Computed values

Calculations on a configurationally random alloy of TiZrCu (I4/mmm) with r²SCAN yield a ΔHf of -0.09 eV per atom. With r2SCAN+rVV10, we obtain for a random alloy of Cd0.758Pb0.242Te (Cm) (remark: The cell didn't keep the structure that is given, since its atoms moved up to 1.9 Å from their sites and it was strained by 10%, so its values are those of a distorted form) a ΔHf of -0.44 eV per atom. With r2SCAN+rVV10, we obtain for Th3P4-type La₃Se₄ a ΔHf of -2.33 eV per atom. Measurements on it find a formation enthalpy of -1340 kJ/mol (298 K). Calculations on In2HfI4Cl2 (C2/m) with r2SCAN+rVV10 yield a ΔHf of -1.10 eV per atom. With r²SCAN, we obtain for rhombohedral V₅Ga₂C₃ (vanadium gallium carbide) (R3̄m) a ΔHf of -0.60 eV per atom. With r2SCAN+rVV10, we obtain for orthorhombic Fr₂LiGaAs₂ (francium lithium gallium arsenide) (Ibam) a ΔHf of -0.67 eV per atom. Calculations on a random alloy of ZnSe0.929O0.071 (P63mc) with r²SCAN yield a ΔHf of -0.87 eV per atom. Calculations on In4AsP3 (P-43m) with r2SCAN+rVV10 yield a ΔHf of -0.35 eV per atom. With r²SCAN, we obtain for tetragonal Ti-Rh-Pt compound TiRhPt₂ (P4/mmm) a ΔHf of -0.90 eV per atom. With r²SCAN, we obtain for A-site-ordered perovskite YCu₃Mn₄O₁₂ (Im3̄) a ΔHf of -1.92 eV per atom. Calculations on a random alloy of BiSb3GeTe7 (P-3m1) with r2SCAN+rVV10 yield a ΔHf of -0.14 eV per atom. With r²SCAN, we obtain for a configurationally random alloy of La₁.₅Bi₀.₅O₂Te (I4/mmm) a ΔHf of -2.71 eV per atom. Calculations on a configurationally random alloy of GdSc₀.₆₂₅Ga₀.₃₇₅O₃ (Pnma) with r²SCAN yield a ΔHf of -3.47 eV per atom. Calculations on monoclinic Ag₂HgSnTeSe₃ (Cm) with r2SCAN+rVV10 yield a ΔHf of -0.23 eV per atom. Calculations on ternary skutterudite Ge₃Ir₂S₃ (R3̄) with r²SCAN yield a ΔHf of -0.59 eV per atom. Calculations on triclinic C₂₀H₁₄N₂O₂ (P1̄) with r2SCAN+rVV10 yield a ΔHf of -0.08 eV per atom. Calculations on a configurationally random alloy of Ti₃Si₀.₂₅As₀.₇₅ (P4₂/n) with r²SCAN yield a ΔHf of -0.69 eV per atom. Calculations on monoclinic CuGaF₆ (copper gallium fluoride) (C2/m) with r2SCAN+rVV10 yield a ΔHf of -2.25 eV per atom. With r²SCAN, we obtain for monoclinic BeSnAsP (Cc) a ΔHf of -0.27 eV per atom. Calculations on monoclinic Ti₆N₅ (titanium nitride) (C2/m) with r²SCAN yield a ΔHf of -1.85 eV per atom. With r²SCAN, we obtain for tetragonal Mn-Ni-Al compound MnNi₂Al₃ (P4/mmm) a ΔHf of -0.55 eV per atom. Calculations on a configurationally random alloy of IrSbTe₀.₅S₀.₅ (P2₁3) with r²SCAN yield a ΔHf of -0.48 eV per atom. Calculations on LiCrBr4 (P2/m) with r2SCAN+U+rVV10 yield a ΔHf of -1.22 eV per atom. With r²SCAN, we obtain for a random alloy of W0.25Mo0.75B (I41/amd) a ΔHf of -0.49 eV per atom. Calculations on cubic Sr₂NiO₄ (strontium nickel oxide) (Fd3̄m) with r²SCAN yield a ΔHf of -1.79 eV per atom. With r2SCAN+rVV10, we obtain for monoclinic Bi₂TeSeI₂ (Pm) a ΔHf of -0.44 eV per atom. Calculations on a configurationally random alloy of Ca₀.₃₅Sr₀.₆₅WO₄ (I4₁/a) with r²SCAN yield a ΔHf of -2.88 eV per atom. Calculations on a random alloy of Pb0.75Rh0.25O2 (P42/mnm) with r²SCAN yield a ΔHf of -0.92 eV per atom. Calculations on a configurationally random alloy of Y₀.₇₅La₀.₂₅VO₃ (P2₁/c) with r2SCAN+U yield a ΔHf of -3.27 eV per atom. With r2SCAN+U, we obtain for Fe2P2O7 (P-1) a ΔHf of -2.23 eV per atom. With r²SCAN, we obtain for a configurationally random alloy of Ca₀.₇₅Y₀.₂₅PtGe₂ (Immm) a ΔHf of -0.83 eV per atom. With r²SCAN, we obtain for ZnVSF5 (P-1) a ΔHf of -2.50 eV per atom.